| Crystal | Space group | Case | experiment | Theory | Remark | Result |
|---|---|---|---|---|---|---|
| Zn2SSe | R3m | - | - | r2SCAN | - | lattice constant a 3.907 Å; lattice constant c 19.16 Å; density 4.757 g/cm³; mean distance to the nearest neighbour 2.361 Å; shortest distance from Zn to another atom 2.328 Å |
| Ti2CuPd5 | I4/mmm | -2.4% equibiaxial strain in (001) | - | r2SCAN | - | lattice constant a 5.414 Å; lattice constant c 7.745 Å; density 10.11 g/cm³; mean distance to the nearest neighbour 2.707 Å; shortest distance from Pd to its first shell of neighbours 2.707 Å; longest distance from Pd to its first shell of neighbours 2.723 Å |
| B3N2P | I-4m2 | at 12 GPa | - | r2SCAN | - | lattice constant a 2.746 Å; lattice constant c 11.72 Å; density 3.435 g/cm³; mean distance to the nearest neighbour 1.653 Å; shortest distance from P to its first shell of neighbours 1.842 Å; longest distance from P to its first shell of neighbours 1.842 Å |
| SrCaYAgSe4 | P2/m | -0.8% biaxial strain in the (001) plane | - | r2SCAN | - | lattice constant a 7.150 Å; lattice constant b 4.176 Å; lattice constant c 7.404 Å; density 5.093 g/cm³; mean distance to the nearest neighbour 2.908 Å; shortest distance from Se to its first shell of neighbours 2.853 Å |
| Cu2Al2SeSTe2 | C2 | - | - | r2SCAN | - | lattice constant a 12.69 Å; lattice constant b 5.763 Å; lattice constant c 5.756 Å; density 4.832 g/cm³; mean distance to the nearest neighbour 2.391 Å; β of the conventional cell 116.7 ° |
| WSe3 | Pm-3m | - | - | r2SCAN | - | lattice constant a 4.920 Å; density 5.867 g/cm³; mean distance to the nearest neighbour 2.460 Å; shortest distance from W to its first shell of neighbours 2.460 Å; longest distance from W to its first shell of neighbours 2.460 Å |
| LiScS2 | P-3m1 | - | - | r2SCAN | - | lattice constant a 3.654 Å; lattice constant c 6.235 Å; density 2.672 g/cm³; mean distance to the nearest neighbour 2.604 Å |
| KTe | P63/mmc | - | a = 5.654, c = 12.339 Å (diffraction) | HSE06 | - | lattice constant a 5.626 Å; lattice constant c 12.48 Å; density 3.237 g/cm³; mean distance to the nearest neighbour 3.199 Å |
| Au6LiAg | Cmmm | - | - | r2SCAN | - | lattice constant a 5.722 Å; lattice constant b 8.262 Å; lattice constant c 5.752 Å; density 15.84 g/cm³; mean distance to the nearest neighbour 2.845 Å; shortest distance from Ag to its first shell of neighbours 2.861 Å |
| ordered GaTe0.5Se0.5 | P-6m2 | - | - | HSE06+D3 | - | lattice constant a 3.926 Å; lattice constant c 16.67 Å; density 5.164 g/cm³; mean distance to the nearest neighbour 2.506 Å; shortest distance from Se to its first shell of neighbours 2.509 Å; longest distance from Se to its first shell of neighbours 2.509 Å |
| HfRuFeGe | F-43m | - | - | r2SCAN | - | lattice constant a 6.094 Å; density 11.97 g/cm³; mean distance to the nearest neighbour 2.639 Å; mean distance from Hf to its 8 nearest neighbours 2.639 Å |
| Pb6CdSe7 | I4/mmm | +1% biaxial strain in the (110) plane | - | HSE06 | - | lattice constant a 4.361 Å; lattice constant c 43.01 Å; density 7.750 g/cm³; mean distance to the nearest neighbour 2.918 Å; shortest distance from Cd to its first shell of neighbours 2.760 Å; longest distance from Cd to its first shell of neighbours 3.101 Å |
| ordered Si0.5Ge0.375Sn0.125 | Cm | -3% equibiaxial strain in (001) | - | PBEsol | - | lattice constant a 13.88 Å; lattice constant b 3.884 Å; lattice constant c 6.654 Å; density 4.173 g/cm³; mean distance to the nearest neighbour 2.377 Å; shortest distance from Ge to its first shell of neighbours 2.337 Å |
| ordered Cd0.75Hg0.25Te | R3m | pressurized to 0.5 GPa | - | HSE06 | - | lattice constant a 4.623 Å; lattice constant c 45.26 Å; density 6.233 g/cm³; mean distance to the nearest neighbour 2.830 Å; shortest distance from Cd to its first shell of neighbours 2.828 Å; longest distance from Cd to its first shell of neighbours 2.834 Å |
| chalcopyrite MgGeAs2 | - | - | - | PBEsol | - | lattice constant a 5.971 Å; lattice constant c 11.04 Å; density 4.164 g/cm³; mean distance to the nearest neighbour 2.481 Å |
| CuPt-type GaAs0.5Sb0.5 | - | +3% equibiaxial strain in (0001) | - | r2SCAN | - | lattice constant a 4.303 Å; lattice constant c 20.22 Å; density 5.164 g/cm³; mean distance to the nearest neighbour 2.537 Å; shortest distance from As to its first shell of neighbours 2.460 Å; longest distance from As to its first shell of neighbours 2.589 Å |
| TiSi3C4 | R3m | at 8 GPa | - | r2SCAN | - | lattice constant a 3.090 Å; lattice constant c 30.82 Å; density 3.522 g/cm³; mean distance to the nearest neighbour 1.882 Å; shortest distance from Ti to its first shell of neighbours 1.962 Å; longest distance from Ti to its first shell of neighbours 2.052 Å |
| 1T-PtS2 | - | - | a = 3.55, c = 5.03 Å (CdI2 type (C6)), density = 7.66 g/cm³ (hexagonal, powder) | r2SCAN+D3(BJ) | - | lattice constant a 3.552 Å; lattice constant c 5.088 Å; density 7.743 g/cm³; mean distance to the nearest neighbour 2.387 Å; mean distance from S to its 3 nearest neighbours 2.387 Å |
| ZrTiPd2Cu2In2 | P-4m2 | - | - | r2SCAN | doubtful: the k-mesh, or the interpolation on it, may be too coarse | lattice constant a 4.509 Å; lattice constant c 6.460 Å |
| CaNiGe | P4/nmm | - | a = 4.193, c = 6.626 Å (X-ray diffraction) | r2SCAN | - | lattice constant a 4.167 Å; lattice constant c 6.595 Å; density 4.971 g/cm³; mean distance to the nearest neighbour 2.594 Å |
| AuCoS2 | P6_3/mmc | - | - | r2SCAN | - | lattice constant a 3.356 Å; lattice constant c 13.81 Å; density 7.886 g/cm³; mean distance to the nearest neighbour 2.264 Å |
| Cd2GeSiAs4 | I-42m | - | - | r2SCAN | - | lattice constant a 5.673 Å; lattice constant c 12.29 Å; density 5.253 g/cm³; mean distance to the nearest neighbour 2.462 Å |
| Hf2TiCoV4Ge4 | Amm2 | at 10 GPa | - | r2SCAN | - | lattice constant a 5.046 Å; lattice constant b 5.048 Å; lattice constant c 13.79 Å; density 9.057 g/cm³; mean distance to the nearest neighbour 2.539 Å; shortest distance from Hf to its first shell of neighbours 2.579 Å |
| ScAgSeTe | R-3m | pressurized to 1.5 GPa | - | r2SCAN | - | lattice constant a 4.395 Å; lattice constant c 34.83 Å; density 6.144 g/cm³; mean distance to the nearest neighbour 2.749 Å; shortest distance from Se to its first shell of neighbours 2.659 Å; longest distance from Se to its first shell of neighbours 2.831 Å |
| Rb2NaInF6 | I4/m | - | - | PBEsol | - | lattice constant a 6.136 Å; lattice constant c 8.700 Å; density 4.287 g/cm³; mean distance to the nearest neighbour 2.279 Å; shortest distance from In to its first shell of neighbours 2.080 Å; longest distance from In to its first shell of neighbours 2.081 Å |
| chalcopyrite ZnSnN2 | - | - | - | HSE06 | - | lattice constant a 4.749 Å; lattice constant c 9.558 Å; density 6.536 g/cm³; mean distance to the nearest neighbour 2.060 Å; shortest distance from N to its first shell of neighbours 2.059 Å; longest distance from N to its first shell of neighbours 2.062 Å |
| pyrite-type GeN2 | - | pressurized to 15 GPa | GeN2 (Pa-3) at ambient pressure: a = 4.67 Å | r2SCAN | - | lattice constant a 4.603 Å; density 6.855 g/cm³; mean distance to the nearest neighbour 1.619 Å; shortest distance from Ge to its first shell of neighbours 1.975 Å; longest distance from Ge to its first shell of neighbours 1.975 Å; change in volume -4.753 % |
| NaBC | P6_3/mmc | +1.5% equibiaxial strain in (0001) | - | r2SCAN | - | lattice constant a 2.849 Å; lattice constant c 8.306 Å; density 2.606 g/cm³; mean distance to the nearest neighbour 1.980 Å; shortest distance from C to its first shell of neighbours 1.645 Å; longest distance from C to its first shell of neighbours 1.645 Å |
| K2TeCl4 | I4/mmm | - | - | HSE06 | - | lattice constant a 7.417 Å; lattice constant c 8.333 Å; density 2.518 g/cm³; mean distance to the nearest neighbour 2.810 Å |
| beta-SrCN2 | - | pressurized to 8 GPa | SrCN2 (R-3m) at ambient pressure: a = 3.973, c = 15.028 Å (293 K, diffraction) | PBEsol | - | lattice constant a 3.755 Å; lattice constant c 14.96 Å; density 3.481 g/cm³; mean distance to the nearest neighbour 1.549 Å; shortest distance from N to its first shell of neighbours 1.229 Å; longest distance from N to its first shell of neighbours 1.229 Å |
| LiCuAl2Se4 | I-4 | - | - | HSE06 | - | lattice constant a 5.724 Å; lattice constant c 10.96 Å; density 4.071 g/cm³; mean distance to the nearest neighbour 2.421 Å |
| Al2S3 | Cm | - | Al2S3 (wurtzite): density = 2550 kg/m³, or 2.55 g/cm³ | r2SCAN+D3(BJ) | - | lattice constant a 6.157 Å; lattice constant b 3.556 Å; lattice constant c 8.880 Å; density 2.565 g/cm³; mean distance to the nearest neighbour 2.268 Å; mean distance from S to its nearest neighbour 2.269 Å |